With DFT-r2SCAN, we obtain for Pd6GeBi2 (space group Immm) an average volume per atom of 19 Å³ per atom. With r2SCAN+U, we obtain for MgNi2IrO6 (space group R3) an average volume per atom of 10 Å³ per atom. With r2SCAN+U, we obtain for Zn2FeTaO6 (space group P2_1/m) an average volume per atom of 10 Å³ per atom. With DFT-r2SCAN, we obtain for Sc2W3Si4 (space group Pnma) an average volume per atom of 15 Å³ per atom. With r2SCAN+U, we obtain for NiPtF6 (space group Fm-3m) an average volume per atom of 15 Å³ per atom. As measured, NiPtF6 (R-3) has a volume of 12.00 Å³/atom (diffraction). Calculations on Tm2Zn17 (space group P63/mmc) with DFT-r2SCAN yield an average volume per atom of 15 Å³ per atom. Measurements on Tm2Zn17 (R-3m) find a volume of 15.91 Å³/atom (diffraction). With DFT-r2SCAN, we obtain for Cu14AuGe (space group Amm2) an average volume per atom of 12 Å³ per atom. With r2SCAN+rVV10, we obtain for C5H5BrCuIN2 (space group P2_1/c) an average volume per atom of 13 Å³ per atom. When it is measured, the volume is 13.26 Å³/atom (180 K, diffraction). Calculations on Ca3Pu2MoN6 (space group C2/m) with DFT-r2SCAN yield an average volume per atom of 14 Å³ per atom. Calculations on YPt2GaSi (space group P4/nmm) with DFT-r2SCAN yield an average volume per atom of 18 Å³ per atom. With DFT-r2SCAN, we obtain for HfMn3B2 (space group P6/mmm) an average volume per atom of 11 Å³ per atom. With r2SCAN+U, we obtain for CsNpNbO6 (space group Imma) an average volume per atom of 17 Å³ per atom. With DFT-r2SCAN, we obtain for SrCoZn2Ga (space group P4/mmm) an average volume per atom of 20 Å³ per atom. Calculations on MgPd2Sb2 (space group Pmmn) with DFT-r2SCAN yield an average volume per atom of 20 Å³ per atom. Calculations on LaZn3As3 (space group P6_3/mmc) with DFT-r2SCAN yield an average volume per atom of 22 Å³ per atom. Experimentally, LaZn3As3 (Pnma) has a volume of 21.41 Å³/atom (296 K, diffraction). With DFT-r2SCAN, we obtain for Sc3MgAl2 (space group P4/mmm) an average volume per atom of 20 Å³ per atom. With DFT-r2SCAN, we obtain for CaCu3Ga2Ta2O12 (space group Pn-3) an average volume per atom of 10 Å³ per atom. Calculations on V2RuIr (space group Immm) with DFT-r2SCAN yield an average volume per atom of 14 Å³ per atom. With r2SCAN+rVV10, we obtain for Hf2PS2 (space group R-3m) an average volume per atom of 20 Å³ per atom. With DFT-r2SCAN, we obtain for Ti2RhPdGa2 (space group P-6m2) an average volume per atom of 15 Å³ per atom. With r2SCAN+rVV10, we obtain for Cs2U2PuTe6 (space group C2/m) an average volume per atom of 43 Å³ per atom. Calculations on Rb5PdAs2 (space group P6_3/mmc) with r2SCAN+rVV10 yield an average volume per atom of 37 Å³ per atom. Calculations on Na2BaAu4 (space group I4/mmm) with DFT-r2SCAN yield an average volume per atom of 23 Å³ per atom. Calculations on CsPO2N2H4 (space group P4_32_12) with DFT-r2SCAN yield an average volume per atom of 12 Å³ per atom. Calculations on Pd3AgGa2 (space group P4/mmm) with DFT-r2SCAN yield an average volume per atom of 15 Å³ per atom. Calculations on Ca2CoRh2 (space group Immm) with DFT-r2SCAN yield an average volume per atom of 20 Å³ per atom. With DFT-r2SCAN, we obtain for YbNiGa2 (space group Cmcm) an average volume per atom of 17 Å³ per atom. Calculations on Y3Rh2AgIn3 (space group P-62m) with DFT-r2SCAN yield an average volume per atom of 22 Å³ per atom. With DFT-r2SCAN, we obtain for Ac2Au4ZnSi3 (space group P-4m2) an average volume per atom of 21 Å³ per atom. With DFT-r2SCAN, we obtain for Ac2CuP2O (space group C2/m) an average volume per atom of 22 Å³ per atom. Calculations on InHf2Te4 (space group P2/m) with r2SCAN+rVV10 yield an average volume per atom of 32 Å³ per atom. Calculations on Ti2MoFe (space group P4/mmm) with DFT-r2SCAN yield an average volume per atom of 15 Å³ per atom.